Calculations on Zr2Pt2Te3Se5 [Pm] (+0.8% uniaxial strain along [010]) with HSE06 hybrid DFT yield a theoretical band gap E_g of 0.00 eV.
With AM05, we obtain for F6SbTl [R-3, No. 148] an electron effective mass m* of 1.37 mₑ.
With r2SCAN meta-GGA, we obtain for NaRb3S2 [P-4m2, No. 115] an electron effective mass m* of 0.35 mₑ.
With MACE-MPA-0 (machine-learned potential), we obtain for GeSe6Sn5 [C2/m, No. 12] (remark: without LO-TO splitting) a highest phonon wavenumber at q = 0 (without LO–TO splitting) of 142 cm⁻¹.
Calculations on Hf2S2Se4Ti [P-3m1, No. 164] with rev-vdW-DF2 yield a ΔH_f of -1.35 eV/atom.
With r2SCAN meta-GGA, we obtain for HfMn2Cu3 [P4/mmm] (on the lattice of HfMn2Zn3) a theoretical band gap E_g of 0.00 eV.
Calculations on Ca4Sb2S [I-42d] with HSE06 hybrid DFT yield a theoretical lowest direct bandgap of 1.734 eV.
With HSE06 hybrid DFT, we obtain for IrMoRhTa [Pmmm, No. 47] (fixed WMoIrRh cell) a θ_D from elastic constants of 415.5 K.
Calculations on Ag2Cu4Pt [Imm2, No. 44] (uniaxial strain ∥ [100]: +1.2%) with GGA-PBEsol yield an atomic volume of 13.5 Å^3/atom.
With PET-OMAD-S (machine-learned potential), we obtain for Hf3OPb [Cmcm, No. 63] ((010) plane strained biaxially by -1%) an atomic volume of 17.5 Å^3/atom.
Calculations on CdMgS2 [P3m1, No. 156] ((10-10) plane strained biaxially by -1%) with DFT-LDA yield a theoretical lowest direct bandgap of 1.862 eV.
Calculations on güggenite (Cu2MgO3) with r2SCAN meta-GGA yield a length of lattice vector a of 4.027 Å, a unit-cell parameter b of 9.331 Å, a lattice parameter c of 3.163 Å, a D_calc of 5.572 g cm⁻³, an avg. NN distance r_NN of 1.935 Å and a shortest bond length from Cu to its first coordination sphere of 1.904 Å. Experimentally, it has a = 4, b = 9.35, c = 3.19 Å (diffraction, on the paper's own axes).
Calculations on Co6PtRh [P-6m2, No. 187] with GGA-PBEsol yield an electronic density of states near the Fermi level (within about 0.2 eV) of 0.853 states/eV per atom, a spin polarization around the Fermi energy of -34.58 %, a largest atomic spin magnetic moment of 1.705 Bohr magnetons, an E_MAE (easy axis > 0) of 0.053 meV atom⁻¹, a magnetocrystalline anisotropy energy density (positive for an easy axis) of 0.733 MJ/m³ and an orbital moment of the most magnetic element of 0.068 Bohr magnetons.
Calculations on B6Rh21Sn2 [Fm-3m, No. 225] with GGA-PBEsol yield a theoretical band gap E_g of 0.00 eV.
With r2SCAN meta-GGA, we obtain for MgO8Zn7 [Cm, No. 8] ((100) plane strained biaxially by +1.6%) an electron effective mass m* of 0.22 mₑ.
Calculations on Mn2TiS4 [Cm] with r2SCAN meta-GGA yield a magnetic moment per atom of 1.42 Bohr magnetons per atom.
With MN15, we obtain for SSi [C2/m, No. 12] a theoretical lowest direct bandgap of 2.401 eV.
Calculations on FeLaSi [P4/nmm, No. 129] ((100) plane strained biaxially by +3%) with SevenNet-0 (machine-learned potential) yield a strain-induced change in total energy of 13.24 meV atom⁻¹ and an average in-plane stress (tensile positive) of 3.397 GPa.
With SevenNet-0 (machine-learned potential), we obtain for HfS6Zr5 [P-62m, No. 189] an atomic volume of 20.0 Å^3/atom.
With PET-OMat-S (machine-learned potential), we obtain for N5Nb2Ta2V [P-6m2, No. 187] a ΔH_f of -1.15 eV/atom.
With DFT-LDA, we obtain for CMn2Sn2Zr2 [I4/mmm, No. 139] (fixed Mn2Zr2CGe2 cell) an electronic density of states near the Fermi level (within about 0.2 eV) of 0.709 states/eV per atom, a spin polarization around the Fermi energy of -14.87 %, a largest atomic spin magnetic moment of 0.671 Bohr magnetons, an E_MAE (easy axis > 0) of 0.006 meV atom⁻¹, a magnetocrystalline anisotropy energy density (positive for an easy axis) of 0.066 MJ/m³ and an orbital moment of the most magnetic element of 0.009 Bohr magnetons.
With PBEsol+DMFT, we obtain for MnPt7Si2 [I4/mmm, No. 139] a largest persistent d-electron local moment in the paramagnet of 4.044 Bohr magnetons and a largest instantaneous d-shell magnetic moment of 4.138 Bohr magnetons.
Calculations on KAlO2 [Pbca] (-1.6% biaxial strain in the (001) plane) with r2SCAN+rVV10 (remark: doubtful) yield a hole conductivity effective mass (directional harmonic mean) of 3.210 mₑ.
With GGA-PBEsol, we obtain for AsGeSb3SnZn2 [P1, No. 1] (1 GPa) an atomic volume of 27.5 Å^3/atom.
With HSE06 hybrid DFT, we obtain for Ti3Mo2Al [P4/mmm] an atomic volume of 15.9 Å^3/atom.
Calculations on CsS2Sc [P6_3/mmc, No. 194] (0.5 GPa) with r2SCAN+SOC yield an electron effective mass m* of 0.57 mₑ.
With GGA-PBEsol, we obtain for Fe2PdPtTe8 [C2/m] (+2% biaxial strain in the (001) plane, other dimensions held) (remark: doubtful) an avg. NN distance r_NN of 2.590 Å and a shortest bond length from Te to its first coordination sphere of 2.551 Å.
With WC, we obtain for CaAg6Sb2 [P4/mmm] an atomic volume of 21.2 Å^3/atom.
Calculations on Ga5N2P2As [Imm2] (+2% uniaxial strain along [010]) with r2SCAN meta-GGA yield an atomic volume of 16.8 Å^3/atom.
Calculations on zinc-blende CdS [F-43m] with PET-OMAD-S (machine-learned potential) yield an atomic volume of 24.7 Å^3/atom. Measurements on it find a volume of 24.81 Å³/atom (diffraction).
With GGA-PBEsol, we obtain for CoMn2Ni6 [C2/m, No. 12] (fixed CoPd2Ni6 cell) a theoretical band gap E_g of 0.00 eV.
Calculations on IrPtNi2Al4 [R-3m] with AM05 yield a ΔH_f of -0.81 eV/atom.